DFT results

## Sr2InSbO6 (space group P21/c), Y substituting for Sr, 25% Y
HSE06 results
calculated maximum gap around the Fermi energy: 3.116 eV
calculated energy separation between the highest filled and lowest empty states: 0.000 eV
experiment: undoped Sr2InSbO6 (P21/c): band gap = 4.2 eV (powder, diffuse reflectance)

## hexagonal CsRbY₂Se₄(112̄0) slab (space group P6̄m2), 10.4 Å film
revTPSS results
remark: doubtful: it includes the strain energy of another functional's geometry
surface energy: 0.5 J/m²

## rhombohedral Ag₃CuO₂ (space group R3̄m)
PBEsol+D3(BJ) results
calculated energy separation between the highest filled and lowest empty states: 0.000 eV

## tetragonal Pb₅SSe₂Te₂(010) slab (space group I4mm), 9.3 Å film
r2SCAN results
surface energy: 0.2 J/m²

## monoclinic strontium dialuminate (space group C2/c), potassium-on-strontium substitution (KSr), 1 in 4
r2SCAN results
calculated maximum gap around the Fermi energy: 4.322 eV
calculated energy separation between the highest filled and lowest empty states: 0.560 eV
experiment: SrAl4O7 (C2/c): optical gap = 5.11 eV (powder, doped with 15% Dy3+, combustion synthesis, UV absorption)

## LaMnRhGe2 (space group I-4m2), neutral Rh vacancy, 30-atom cell
PBEsol results
avg. 1NN radial relaxation around the defect (+ outward, − inward): -0.205 Å
largest atomic shift in the host crystal: 0.207 Å

## tetragonal Cs₂IBr₃F₂ (space group I4mm)
r2SCAN results
formation enthalpy: -1.6 eV/atom

## In4GaBAs6 (space group Pm)
HSE06 results
calculated E_g: 0.3 eV